At the rev-vdW-DF2 level, the magnesium tin oxide MgSnO2 (space group P4/nmm) shows a calculated lowest direct band-gap energy E_dir of 1.793 eV.

According to PBEsol, half-Heusler NbCoSn (-0.75% (001) biaxial strain) has a calculated lowest direct band-gap energy E_dir of 1.246 eV.

According to PBEsol, Ge1 N2 O1 Si1 (space group Cc) (uniaxial [010] strain of +2%) has a calculated lowest direct band-gap energy E_dir of 3.752 eV.

According to r2SCAN+D4, Cs1 O6 S2 (space group R-3m) has a calculated lowest direct band-gap energy E_dir of 1.257 eV.

At the LDA level, an atomically thin sheet of ordered HfTe0.5Se0.5S (strained +1% along both in-plane axes) shows a calculated lowest direct band-gap energy E_dir of 0.731 eV.

At the HSE06@PBE level, orthorhombic NaH2N (uniaxial [001] strain of +4.5%) shows a calculated lowest direct band-gap energy E_dir of 3.326 eV.

At the HSE06@PBE level, BaMg3Al2Nb2O12 (space group I4mm) shows a calculated lowest direct band-gap energy E_dir of 3.028 eV.

At the LDA level, ordered Sc0.5Ga0.5N (space group C2/m) (cell parameters taken from ScAlN2) shows a calculated lowest direct band-gap energy E_dir of 1.818 eV.

At the GFN1-xTB (tight binding) level, HfTi3O8 (space group P2) shows a calculated lowest direct band-gap energy E_dir of 1.800 eV.

At the AM05 level, CsLi2CuO2 (space group I4/mmm) shows a calculated lowest direct band-gap energy E_dir of 2.557 eV.

According to HSE06, LaAsO3 (space group P21/m) has a calculated lowest direct band-gap energy E_dir of 3.949 eV.

According to r²SCAN, ordered Hf0.75Zr0.25O2 (space group I-42m) has a calculated lowest direct band-gap energy E_dir of 5.060 eV.

According to GW (G0W0 from PBEsol), 4H-SiC (+2.4% (0001) biaxial strain) has a calculated lowest direct band-gap energy E_dir of 4.171 eV. Experimentally, unstrained SiC (3C, F-43m) has a smallest direct gap of 5.8 eV (X5v-X1c critical point transition, assigned with band calculation, reflectivity).

According to GW (G0W0 from PBE), Se1 Te1 W1 (space group P-6m2) has a calculated lowest direct band-gap energy E_dir of 1.022 eV.

According to PBE, O5 Si1 Zn3 (space group P4/nmm) (+1% biaxial strain in (001), no Poisson relaxation) has a calculated lowest direct band-gap energy E_dir of 1.650 eV.

At the HSEsol level, ordered Cd0.5Zn0.5S0.75Te0.25 (space group P3m1) shows a calculated lowest direct band-gap energy E_dir of 0.366 eV.

At the HSE06 level, naquite (FeSi) (remark: doubtful: the step to a band edge, which was taken from another method's bands, may not hold here) shows a calculated lowest direct band-gap energy E_dir of 1.100 eV. As measured, it has a smallest direct gap of 0.07 eV (cubic FeSi (B20), single crystal, 7 K, spectroscopic ellipsometry).

At the HSE06 level, HfZrGe2O8 (space group C222) shows a calculated lowest direct band-gap energy E_dir of 4.784 eV.

At the HSE06@PBE level, RbAgO (space group I4/mmm) (on the lattice of CsAgO) shows a calculated lowest direct band-gap energy E_dir of 2.924 eV.

According to HSE06, C2 Si1 Ti1 (space group R3m) has a calculated lowest direct band-gap energy E_dir of 2.220 eV.

According to RPBE, ordered In0.5GaAl0.5O3 (space group Cm) has a calculated lowest direct band-gap energy E_dir of 2.240 eV.

At the PBE0@PBE level, hexagonal ZnTe (space group P63mc) shows a calculated lowest direct band-gap energy E_dir of 2.665 eV. In the lab, ZnTe (P63mc) shows a band gap of 2.3 eV (nanostructure, micro-photoluminescence of single nanowires at room temperature).

At the PW91 level, ordered Zr0.5Ti0.5O2 (space group Cmmm) (cell parameters taken from GeTiO4) shows a calculated lowest direct band-gap energy E_dir of 2.620 eV. In experiments on unstrained Zr0.5Ti0.5O2 (alloy, Pbcn), the band gap is 3.65 eV (diffuse reflectance at room temperature).

At the GW (G0W0 from PBE) level, ordered Hf0.5Ti0.5O2 (space group P-4m2) (cell parameters taken from HfZrO4) shows a calculated lowest direct band-gap energy E_dir of 3.661 eV.

According to optB88-vdW, ordered Al0.625In0.375P0.25As0.25Sb0.5 (space group Cm) (+1.6% (010) biaxial strain) has a calculated lowest direct band-gap energy E_dir of 0.314 eV.

According to PBE0@PBE, rh-In2O3 has a calculated lowest direct band-gap energy E_dir of 3.435 eV. Experimentally, In2O3 (Ia-3) has an optical gap of 3.7 eV.

At the HSE06 level, Si shows a calculated lowest direct band-gap energy E_dir of 3.313 eV. Measurements on it find a smallest direct gap of 3.5 eV (single crystal, approximate).

At the HSE06@PBE level, ordered K0.5Li0.5NbO3 (space group R3) (-3% (0001) biaxial strain) shows a calculated lowest direct band-gap energy E_dir of 6.023 eV.

According to HSE06, an atomically thin sheet of tin sulfide SnS2 has a calculated lowest direct band-gap energy E_dir of 2.688 eV.

According to PBE, InGaN2 (space group P63mc) (at 4 GPa) has a calculated lowest direct band-gap energy E_dir of 0.158 eV. Measurements on In0.5Ga0.5N (alloy, wurtzite, P63mc) find a band gap of 1.75 eV (film, 295 K, optical absorption).

At the HSE06@PBE level, ordered W0.5Mo0.5S0.25Te1.75 (space group Pm) (+2% axial strain along [100] at fixed cross-section) shows a calculated lowest direct band-gap energy E_dir of 1.204 eV.

According to HSEsol, C1 O2 (space group P6422) has a calculated lowest direct band-gap energy E_dir of 8.717 eV.